Computed values

monoclinic CsCuF$_{3}$ [C2/c] / r²SCAN / mean atomic volume: 18 A^3/atom
triclinic C$_{20}$Sb$_{3}$O$_{2}$F$_{5}$ [P1] / r2SCAN+rVV10 / mean atomic volume: 13 A^3/atom
tetragonal Na$_{5}$Ag$_{2}$Cl$_{7}$ [I4/mmm] / r2SCAN+rVV10 / mean atomic volume: 21 A^3/atom
trigonal iron sesquioxide [P3m1] / r2SCAN+U / mean atomic volume: 11 A^3/atom [measured: Fe2O3 (R-3c): volume 10.04 Å³/atom (diffraction)]
Ta3PdSe [P4/nmm] / PBE / mean atomic volume: 19 A^3/atom
orthorhombic FeTa$_{4}$Te$_{4}$ [Ibam] / r2SCAN+rVV10 / mean atomic volume: 26 A^3/atom
Ta7Rh3B8 [P6/mmm] / PBE / mean atomic volume: 12 A^3/atom
hexagonal CsAg$_{3}$S$_{2}$ [P6$_{3}$/mmc] / HSEsol / mean atomic volume: 35 A^3/atom [measured: CsAg3S2 (C2/m): volume 24.09 Å³/atom (diffraction)]
tetragonal BaMn$_{2}$Ge$_{2}$ [I4/mmm] / PBE / mean atomic volume: 22 A^3/atom
tetragonal FeNi$_{2}$Pt [I4/mmm] / r2SCAN+rVV10 / mean atomic volume: 12 A^3/atom
cubic Mg$_{7}$Rh [Im-3m] / r²SCAN / mean atomic volume: 19 A^3/atom
orthorhombic Mn$_{5}$CoGa$_{2}$ [Amm2] / r²SCAN / mean atomic volume: 14 A^3/atom
orthorhombic BaCaTh$_{2}$O$_{6}$ [Pmc2$_{1}$] / r2SCANh / mean atomic volume: 17 A^3/atom
KCoO2 [Pna21] / r2SCAN+U / mean atomic volume: 15 A^3/atom [measured: KCoO2 (P4/nmm): volume 14.36 Å³/atom (diffraction)]
cubic VTcOsGe [F-43m] / r²SCAN / mean atomic volume: 14 A^3/atom
TiS2 [Pnma] / PBE / mean atomic volume: 18 A^3/atom [measured: TiS2 (C2/m): volume 39.12 Å³/atom (diffraction)]
KGe2N3 [C2/c] / r²SCAN / mean atomic volume: 14 A^3/atom
monoclinic Li$_{2}$FeVO$_{4}$ [Pm] / r²SCAN / mean atomic volume: 11 A^3/atom
orthorhombic Sc$_{4}$ZrSi$_{5}$ [Cmcm] / PBE / mean atomic volume: 18 A^3/atom
orthorhombic GeNCl [Pca2$_{1}$] / rev-vdW-DF2 / mean atomic volume: 20 A^3/atom
monoclinic CdNiAlO$_{4}$ [C2/c] / r2SCAN+U / mean atomic volume: 11 A^3/atom
orthorhombic Cs$_{2}$AgNbS$_{4}$ [Fddd] / r2SCAN+rVV10 / mean atomic volume: 31 A^3/atom [measured: volume 32.21 Å³/atom (diffraction)]
arsenopyrite-type FeAsTe / r2SCAN+rVV10 / mean atomic volume: 18 A^3/atom
cubic TmRe [Pm-3m] / r²SCAN / mean atomic volume: 20 A^3/atom